Calculated properties

Cd4SnSe5 in I4/mmm | HISS | density of states N(E) averaged over approximately E_F ± 0.2 eV: 0.074 states/eV per atom
MnBaGe in #129, -2% equibiaxial strain in (100) | r²SCAN | density of states N(E) averaged over approximately E_F ± 0.2 eV: 0.564 states/eV per atom | DOS spin polarization near E_F: 1.98 % | largest local spin magnetic moment μ_spin: 4.123 Bohr magnetons | energy difference ΔE with respect to the unstrained lattice: 4.113 meV/atom | ⟨σ_∥⟩ (tension positive): -1.111 GPa [measured: unstrained MnBaGe (P4/nmm): ordered moment 3.7 μB (powder, for Mn, neutron diffraction)]
Ag4Zn2InGa in Cmmm, +1.5% uniaxial strain along [001] | PBEsol+D3(BJ) | density of states N(E) averaged over approximately E_F ± 0.2 eV: 0.255 states/eV per atom | energy difference ΔE with respect to the unstrained lattice: 0.657 meV/atom | σ_uniaxial (tensile > 0): 0.913 GPa
ZrCu2Ni2Ga in Imm2 | r²SCAN | density of states N(E) averaged over approximately E_F ± 0.2 eV: 0.693 states/eV per atom
VNbP in #189 | MGGAC | density of states N(E) averaged over approximately E_F ± 0.2 eV: 0.474 states/eV per atom
GaInCu₆ in #187 | PBEsol+SOC | density of states N(E) averaged over approximately E_F ± 0.2 eV: 0.311 states/eV per atom
NbTa₂HfC₄ in #47 | HSE | density of states N(E) averaged over approximately E_F ± 0.2 eV: 0.262 states/eV per atom
In₃ZrHf₂ in #65 | GGA-PBEsol | density of states N(E) averaged over approximately E_F ± 0.2 eV: 0.640 states/eV per atom | Hill shear modulus: 56.63 GPa | isotropic Young's modulus in the Voigt–Reuss–Hill (VRH) scheme: 144.5 GPa | Poisson's ratio ν_H in the Hill approximation: 0.276 | longitudinal wave velocity of the polycrystalline aggregate: 4.178 km s⁻¹ | speed of sound (shear waves, polycrystal): 2.326 km s⁻¹
TiHfAsP in #186 | vdW-DF3-opt1 | density of states N(E) averaged over approximately E_F ± 0.2 eV: 0.313 states/eV per atom
Hg₃MgO₄ in #139 | rev-vdW-DF2 | density of states N(E) averaged over approximately E_F ± 0.2 eV: 0.100 states/eV per atom
AlIn₃NSb₃ in #38 | MS-PBEl | density of states N(E) averaged over approximately E_F ± 0.2 eV: 0.237 states/eV per atom
TiLuN₂ in #166 | r²SCAN | density of states N(E) averaged over approximately E_F ± 0.2 eV: 0.336 states/eV per atom | average band velocity magnitude at E_F: 5.645 10⁵ m/s | ħω_p (directional average): 5.416 eV | ħω_p,ab: 5.336 eV | unscreened plasma frequency along c: 5.573 eV | ⟨ρλ⟩ (orientational average): 10.62 10⁻¹⁶ Ω m²